DFT results

| crystal | space group | case | method | remark | result | lab value |
|---|---|---|---|---|---|---|
| Ga5In2Sb7 | R3m | - | hybrid DFT (HSE06) | doubtful: the gap is so narrow that the bands may be inverted | electron effective mass 0.02 m0 | - |
| zinc-blende AlN | - | - | optB86b-vdW | - | computed energy gap 3.4 eV | band gap = 5.34 eV (zincblende) |
| B2Co2In | Cmmm | - | PET-OMat-S (machine-learned potential) | - | G_VRH 48.80 GPa; VRH Young's modulus 133.2 GPa; highest Γ-point phonon frequency of the simulation cell 848.5 cm^-1; Voigt-Reuss-Hill Poisson ratio ν_VRH 0.365; longitudinal wave velocity of the polycrystalline aggregate 5.318 km/s; S-wave velocity of the polycrystalline material 2.455 km/s | - |
| BaCu2LaZn2 | P-3m1 | - | PET-OMAD-S (machine-learned potential) | doubtful: it relaxed to a cell whose proportions differ from the given one's by over 8% | ΔEf -0.1 eV per atom | - |
| Ca2SiTe4 | I-42m | - | DFT (LDA) | - | cell volume per atom 36 Å^3/atom | - |
| Au2Ag5 | C2/m | - | HSEsol+SOC | - | computed energy gap 0.0 eV | - |
| LaAg2GeSi | I4mm | +1.2% biaxial strain in the (001) plane | HISS | - | mean density of states in a window of roughly ±0.2 eV centred on EF 0.205 states/eV per atom; elastic strain energy 3.127 meV atom⁻¹; ⟨σ∥⟩ (tension positive) 1.873 GPa | - |
| ZnSiN2 | R-3m | +1.5% uniaxial strain along [0001] | hybrid DFT (HSE06) | - | computed minimum direct band gap 4.295 eV | - |
| rhombohedral Ba2BiO6Sb | - | biaxial ε∥ = +1%, (0001) plane | DFT (r2SCAN) | - | εs 32 | - |
| Cu3K3P2 | R-3m | - | PET-OMat-S+D3(BJ) (machine-learned potential) | - | cell volume per atom 22 Å^3/atom | volume = 23.53 Å³/atom (diffraction) |
| Cs2RbMg3H9 | R-3m | -3% uniaxial strain along [11-20] | hybrid DFT (HSE06) | without LO-TO splitting | top zone-centre optical mode 1287 cm^-1 | - |
| CTa2Zr | P6_3/mmc | at the lattice parameters of ZrW2C | DFT (r2SCAN) | - | mean density of states in a window of roughly ±0.2 eV centred on EF 0.775 states/eV per atom | - |